Simulation summary

Calculations on Nb substituting for Ti (site 3 of 3) in ZrTi3O8 (Pm) (1 in 6) with optB88-vdW (remark: doubtful: the moment doesn't fit the electron count, so bands are partly filled on this k-mesh) yield a net magnetic moment of the simulation cell (spin only) of 0.551 μB and a largest local spin magnetic moment μ_spin of 0.153 μB.

Calculations on a neutral Al monovacancy (site 3 of 4) in kyanite (Al₂SiO₅) (P1̄) (32-atom supercell, elemental reference states) with r²SCAN yield a ΔE_f of 13.79 eV.

Calculations on orthorhombic TaNb₂C₃(010) (Immm) (4.4 Å thin film) with PBEsol yield a surface energy per unit area of 1.89 J/m².

Calculations on SrMgSe2 (P4/mmm) with GLLB-SC yield a m_e* of 0.20 mₑ.

With revPBE, we obtain for a 2D sheet of trigonal TiSSe (P3m1) (2-layer-thick film) (remark: doubtful) a vacuum work function of 5.45 eV.

With r²SCAN, we obtain for tetragonal Cu₂TlTe₂(101) (I4/mmm) (11.7 Å thin film) a vacuum work function of 5.09 eV.

With PBEsol, we obtain for a Fe substitutional on Co in orthorhombic CoB (Pnma) (6.25% Fe substitution) a unit-cell parameter a of 5.083 Å, a lattice parameter b of 3.050 Å, a cell parameter along the c axis of 3.883 Å, a doped-site bond distance d_avg, averaged over the 7 nearest neighbours of 2.081 Å and a volumetric strain based on volume per atom of 0.116 %.

With PBE+D3(BJ), we obtain for a neutral P monovacancy in GaP (32-site supercell) (remark: doubtful) a net magnetic moment of the simulation cell (spin only) of 0.331 μB and a largest local spin magnetic moment μ_spin of 0.040 μB.

With PBEsol, we obtain for B2 ScRu(110) (Pm3̄m) (18.2 Å thin film) a vacuum work function of 3.73 eV.

With r²SCAN, we obtain for a Ge substitutional on Si (next to 3 Hf, 2 Si and 4 Zr) in monoclinic ordered Zr₀.₅Hf₀.₅Si (P2₁/m) (substitution level 1/16) a density of states N(E) averaged over approximately E_F ± 0.4 eV of 0.262 states/eV per atom.

With optB88-vdW, we obtain for monoclinic W₅Mo₂(001) (C2/m) (15.8 Å thin film) a vacuum work function of 3.54 eV.

Calculations on rhombohedral InTe (R3m) with HSE06 yield a calculated electronic band gap of 0.81 eV. Experimentally, InTe (I4/mcm) has a band gap of 0.22 eV (polycrystal, optical absorption).